formula & space group & case & expt. & theory & remark & formation energy [eV/atom] \\
\hline
tetragonal SrN$_{2}$ & I4/mmm, #139 & - & - & PET-OMAD-S (machine-learned potential) & - & -0.66 \\
cubic CuSe & F$\bar{4}$3m, #216 & - & CuSe (P63/mmc): formation enthalpy -39.6 kJ/mol (at 298 K, by calorimetry) & r2SCAN meta-GGA & - & -0.19 \\
gamma-P3N5 & Imm2 & - & P3N5 (phase not stated): formation enthalpy -70.4 kcal/mol (from red P) & SevenNet-0 (machine-learned potential) & - & -0.27 \\
monoclinic Ta$_{2}$W$_{4}$C$_{3}$N$_{3}$ & Cm, #8 & - & - & PET-OMat-S (machine-learned potential) & - & -0.50 \\
rhombohedral Zr$_{3}$Si$_{3}$N$_{8}$ & R3, #146 & - & - & SevenNet-l3i5+D3(BJ) (machine-learned potential) & - & -1.22 \\
rhombohedral ordered Hg$_{0.2}$Zn$_{0.8}$S & R3m, #160 & - & - & DFT-LDA & doubtful: it includes the strain energy of another functional's geometry & -0.78 \\
tetragonal Ba$_{4}$HfZrPb$_{2}$O$_{12}$ & I4/mmm, #139 & - & - & DFT (PBEsol) & - & -2.58 \\
Janus PtSSe & P3m1 & sheet, 1 layer & - & SevenNet-0 (machine-learned potential) & doubtful: it includes the strain energy of another functional's geometry & -0.35 \\